Calculated properties

[r2SCAN meta-GGA] TiVIr2 (Cmcm): field gradient Vzz (Ir) = 8.55 ×10²¹ V/m², field gradient's asymmetry (Ir) = 0.46, quadrupole coupling size (Ir) = 169 MHz, highest NQR line (Ir) = 87.2 MHz
[HSE06 hybrid DFT] a-Si40N40O20, C substituting for N, site-averaged (remark: this method failed its lab check in oxides; a learned potential made the glass): effective correlation energy U (charge +1) = 1.34 eV, effective correlation energy U (charge 0) = 1.35 eV
[r2SCAN meta-GGA] 15R-barium manganese trioxide: Neel temperature = 166 K, mean field temperature = 405 K, Curie Weiss temperature = -406 K, fastest magnon speed = 23 km/s; vs experimental value: Néel temperature = 230 K (roughly, from the magnetisation, on a polycrystal)
[r2SCAN meta-GGA] BMnSi (P2_1/m) (remark: The state that began with all its spins parallel has lost its moments, and lies 3.5 meV per spin above this order in r2SCAN, which is far less than parallel spins do in the model. So its spins don't follow the model, and none of these values can be relied on): Curie Weiss temperature = -696 K, slowest magnon speed = 39 km/s
[r2SCAN meta-GGA] Ca2RhAu (P4/mmm), 197Au Mössbauer spectrum: quadrupole splitting (Au) = 1.01 mm/s, field gradient Vzz (Au) = 9.52 ×10²¹ V/m², field gradient's asymmetry (Au) = 0.00
[HSE06+SOC] As4Cd2SiSn (I-42m), positive charge carriers (holes): Seebeck coefficient at 600 K (doping 1e+18 per cm³) = -60 μV/K, Seebeck coefficient at 600 K (doping 1e+19 per cm³) = 253 μV/K, Seebeck coefficient at 600 K (doping 1e+20 per cm³) = 213 μV/K, Seebeck coefficient at 600 K (doping 1e+21 per cm³) = 94 μV/K
[r2SCAN meta-GGA] Fe2IrTi (P4/mmm), 193Ir Mössbauer effect: quadrupole splitting (Ir) = -2.74 mm/s, field gradient Vzz (Ir) = -17.8 ×10²¹ V/m², field gradient's asymmetry (Ir) = 0.00
[r2SCAN+SOC] Bi4Mg5Sr (P-3m1) (remark: The undoped crystal's own electrons and holes change the coefficient by 10 μV/K or more up to 10¹⁹ per cm³ at 300 K, up to 10²⁰ at 600 K and up to 10²⁰ at 900 K, and the second set's often at heavier doping and lower temperature too. Those values, of which some even have their sign reversed, hang on the gap, and on giving electrons and holes the same relaxation time. r2SCAN usually makes a gap too narrow. HSE06 gives these bands no gap): undoped Seebeck coefficient with scattering by density of states (900 K) = -7 μV/K
[r2SCAN+rVV10 shifted to the HSE06 gap] K4NpS5 (I4/m): direct absorption at 589 nm = 23 per μm
[r2SCAN+rVV10] Se8V3W (Cm): rms displacement along one axis at 298 K (V) = 0.081 Å, rms displacement along one axis at 298 K (W) = 0.076 Å, rms displacement along one axis at 298 K (Se) = 0.084 Å
[HSE06 hybrid DFT] F8HgKNa2 (P2/m): calculated least direct gap = 2.65 eV, calculated band gap with spin-orbit coupling = 2.60 eV
[r2SCAN meta-GGA] FeGe2IrLa (I-4m2): field gradient Vzz (Ir) = -0.54 ×10²¹ V/m², field gradient's asymmetry (Ir) = 0.44, quadrupole coupling size (Ir) = 10.7 MHz, highest NQR line (Ir) = 5.53 MHz